First-principles data

We ran MACE-MPA-0+D3(BJ) (machine-learned potential) on the B1 yttrium mononitride (001) surface (film thickness 7.3 Å) and found that its surface energy is 1.52 J/m2.
When a slab cut parallel to the (110) plane of CoCuAl2 (thickness ~10 Å, Ni replacing the outermost Al atoms) is calculated with GGA-PBEsol, the mean distance to the nearest neighbour is 2.397 Å, the height between the outermost atoms is 7.926 Å and the distance from a replaced site to the nearest atom of the rest of the film is 2.363 Å.
We ran r²SCAN on a substitutional Ca impurity at the Sc site (Ca_Sc) in cubic ScNi2 in Fd-3m, #227 (1 in every 8 substituted) and found that its density of states within about 0.4 eV of the Fermi level is 0.758 states/eV per atom.
We ran SCAN on the hexagonal BaAgAs (11-20) surface in P63/mmc, #194 (film thickness 11.4 Å) (remark: doubtful: it includes the strain energy of another functional's geometry) and found that its surface energy is 0.80 J/m2.
We ran r²SCAN on the rock salt aluminium arsenide (001) surface (film thickness 10.5 Å) and found that its density of states within about 0.2 eV of the Fermi level is 0.359 states/eV per atom.
We ran revPBE on the (100) surface of RhCuAl4 in I422 (12.0 Å film) and found that its work function is 4.18 eV.
When moganite (SiO2) in C2/c is calculated with PBE0@PBE, the theoretical smallest direct gap is 8.743 eV. Measurements on SiO2 (P42/mnm) find an optical gap of 8.75 eV (single crystal, 290 K, optical absorption threshold).
When a neutral Pt vacancy (V_Pt) in orthorhombic Pt2AgZn in Pmmm, #47 (+1% equibiaxial strain parallel to (100) ({100} of the underlying tetragonal lattice), 32-atom simulation cell, pure elements as reservoirs) is calculated with r²SCAN (remark: doubtful: it includes the strain energy of another functional's geometry), the formation energy is 1.09 eV.
When the (001) surface of TaNb2CN2 in Immm (4.7 Å film) is calculated with GGA-PBE, the surface energy is 1.75 J/m2.
When a neutral In vacancy (V_In) (site 2 of 5) in monoclinic ordered InP0.2As0.8 in Cm, #8 (periodic cell with 30 atoms) is calculated with HSEsol (remark: doubtful), the net spin moment of the cell is 0.002 μB and the largest spin moment on one atom is 0.003 μB.
When boron-site zinc in AlBSb2 in R3m, rhombohedral (1 in 7) is calculated with LDA, the density of states within about 0.4 eV of the Fermi level is 0.143 states/eV per atom.
When the (100) surface of tetragonal SrHfO3 in I4/mcm (5.7 Å film) is calculated with GGA-PBEsol, the mean distance to the nearest neighbour is 2.076 Å, the distance between the film's outermost nuclei is 4.689 Å and the shortest distance between two atoms is 1.915 Å.
When the cubic potassium fluoride (110) surface in Fm-3m, #225 (film thickness 20.6 Å) is calculated with r2SCAN+D3(BJ)-ATM, the ionization potential is 5.93 eV. Measurements on KF (Fm-3m) find an ionisation energy of 10.44 eV (photoelectric threshold).
When cubic SrCa4La3 in Im-3m, #229 is calculated with GGA-PBEsol, the volume is 39.1 Å³/atom.
We ran WC on a substitutional Pb impurity at the In site (Pb_In) in hexagonal LaPtIn in P-62m, #189 (doped with 16.7% lead) and found that its density of states within about 0.4 eV of the Fermi level is 0.626 states/eV per atom.
We ran PBEsol+D3 on a neutral Se antisite on the S site (Se_S) (site 2 of 2) in monoclinic selenium monosulfide in C2, #5 (sulfur-rich, 24 atoms/cell) (remark: doubtful: it relaxed to a cell whose proportions differ from the given one's by over 8%) and found that its formation energy is 0.37 eV.